Computed values

We ran G0W0 with spin-orbit coupling on HgCd4S5 (R3m, No. 160) and found that its theoretical band gap is 1.60 eV.
We ran HSE06 on Ag16Hg7PdGe8O32 (P1, No. 1) and found that its theoretical band gap is 1.28 eV.
When Cu6TaNbTe8 (P-4m2) is calculated with HSE06, the theoretical band gap is 1.62 eV.
When AgPS (Pnma, No. 62) is calculated with r²SCAN, the theoretical band gap is 0.35 eV.
When Tl2BaSe2 (R-3m, No. 166) is calculated with G0W0 with spin-orbit coupling, the theoretical band gap is 2.26 eV.
We ran r2SCAN+rVV10 on Zn3Al2Te6 (C2, No. 5) and found that its theoretical band gap is 1.92 eV.
We ran HSE06 on LiNb2O5 (Cmmm, No. 65) and found that its theoretical band gap is 0.00 eV.
When HfTi3TaN4 (Cm, No. 8) is calculated with r²SCAN, the theoretical band gap is 0.00 eV.
We ran HSE06 on CuIn2PS2 (I-4m2, No. 119) and found that its theoretical band gap is 1.04 eV.
We ran GW (G₀W₀@r2SCAN) on ScInS3 (Cmc21) (start: r²SCAN) and found that its theoretical band gap is 3.13 eV.
When LiMg32Pt16Sn15 (Fmm2) is calculated with r²SCAN, the theoretical band gap is 0.00 eV.
We ran r²SCAN on CuRuO4 (Pnc2, No. 30) and found that its theoretical band gap is 0.00 eV.
We ran HSE06 on Bi7CuSb24Se48 (Cm, No. 8) and found that its theoretical band gap is 0.00 eV.
When Cu2GeSe2S (Cc, No. 9) is calculated with HSE06, the theoretical band gap is 0.72 eV.
We ran r2SCAN+rVV10 on rucklidgeite (PbBi2Te4) (nonmagnetic calculation) and found that its theoretical band gap is 0.78 eV. In experiments on PbBi2Te4 (R-3m), the band gap is 0.23 eV (an indirect gap, at 17 K, by angle-resolved photoemission, on a single crystal).
When WSiO5 (Cc, No. 9) is calculated with HSE06, the theoretical band gap is 4.56 eV.
We ran HSE06 on Pr7ScNb8O32 (C2, No. 5) (remark: 4f levels left out) and found that its theoretical band gap is 5.24 eV.
We ran r2SCAN+rVV10 on MgZrN2 (I4_1/amd, No. 141) and found that its theoretical band gap is 0.98 eV.
When La6Ge3N2 (I4/mmm) is calculated with HSE06, the theoretical band gap is 0.00 eV.
When Ca3PbTi4O12 (Pm, No. 6) is calculated with HSE06, the theoretical band gap is 3.02 eV.
When N2SeS2O2 (C2/c, No. 15) is calculated with DD-r2SCANH with spin-orbit coupling, the theoretical band gap is 3.18 eV.
We ran r²SCAN on NiVTe2 (P-3m1) and found that its theoretical band gap is 0.00 eV.
We ran HSE06 on SrAl2Te2Se2 (Cccm, No. 66) and found that its theoretical band gap is 2.90 eV.
When In3Al8BiSb12 (P1, No. 1) is calculated with HSEsol, the theoretical band gap is 0.67 eV.